Computed values

formula	symmetry	case	functional	remark	result	expt.
infinite-layer CaCuO<sub>2</sub>	-	at 5 GPa	DFT (PBEsol)	-	lattice constant a 3.787 Å; lattice constant c 3.082 Å; density 5.095 g/cm³; mean distance to the nearest neighbour 2.030 Å; shortest distance from Ca to its first shell of neighbours 2.441 Å; longest distance from Ca to its first shell of neighbours 2.441 Å	CaCuO2 (tetragonal, P4/mmm) at ambient pressure: a = 3.85, c = 3.16 Å
fluorite-type AuGa<sub>2</sub>	-	-	DFT (PBEsol)	-	phonon-limited resistivity at 300 K 9.6 μΩ cm	resistivity = 12.9 μΩ cm (293 K, quoted from Jan and Pearson)
ordered AlP<sub>0.5</sub>Sb<sub>0.5</sub>	P-4m2, #115	+2.4% uniaxial strain along [110]	GW (G₀W₀@PBE)	-	theoretical smallest direct gap 1.138 eV	-
GaBP<sub>2</sub>	R3m, #160	+4.5% uniaxial strain along [11-20], other dimensions held	DFT (PBE)	-	energy relative to the unstrained cell 18.37 meV/atom; uniaxial stress, positive in tension 7.609 GPa	-
ordered Sn<sub>0.5</sub>Si<sub>0.5</sub>O<sub>2</sub>	I4<sub>1</sub>md, #109	-	DFT (PBEsol)	-	transverse speed of sound in a polycrystal 4.042 km/s; elastic Debye temperature 623.8 K	-
ordered Si<sub>0.5</sub>Ge<sub>0.25</sub>Sn<sub>0.25</sub>	Pmm2, #25	+2.25% biaxial strain in the (001) plane	r2SCAN meta-GGA	-	theoretical smallest direct gap 0.507 eV	-
α-MgH2	P42/mnm	-	r2SCAN meta-GGA	-	volume 10.1 Å³/atom	volume = 10.27 Å³/atom (diffraction)
Hf<sub>2</sub>NbC<sub>2</sub>N	P3m1, #156	-	r2SCAN meta-GGA	-	lowest optical phonon at the zone centre (negative if imaginary) 102.3 cm⁻¹	-
ScPbSe<sub>2</sub> (scandium lead selenide)	P4/mmm, #123	-	revPBE	doubtful: it includes the strain energy of another functional's geometry	energy of mixing from ScSe and PbSe in the Fm-3m structure 207.2 meV/atom	-
wurtzite BP	P63mc	-	mBJ	-	theoretical band gap 1.93 eV	BP (zinc blende, F-43m): band gap = 2.0 eV
In<sub>2</sub>AlN<sub>3</sub> (indium aluminum nitride)	I-4m2, #119	+2.4% uniaxial strain along [001]	PET-OMat-S (machine-learned potential)	-	volume 14.1 Å³/atom	-
IrHg2	P4/mmm	-	WC	-	density of states within about 0.2 eV of the Fermi level 0.477 states/eV per atom	-
LiAlSi (lithium aluminum silicide)	F-43m, #216	-	SevenNet-l3i5 (machine-learned potential)	-	volume 17.4 Å³/atom	volume = 17.38 Å³/atom (diffraction)
silicon(IV) oxide	Cc, #9	at 9 GPa	DFT (PBEsol)	doubtful: the cell isn't fully relaxed	lowest optical phonon at the zone centre (negative if imaginary) 45.45 cm⁻¹	-
HfTaCN	P3m1, #156	on the lattice of HfZrCN	WC	-	density of states within about 0.2 eV of the Fermi level 0.201 states/eV per atom; mean Fermi velocity 4.635 10⁵ m/s	-
delafossite copper aluminum dioxide	R-3m, #166	-3% biaxial strain in the (0001) plane	DFT-LDA	-	volume 9.1 Å³/atom	unstrained CuAlO2 (R-3m): volume = 10.04 Å³/atom (diffraction)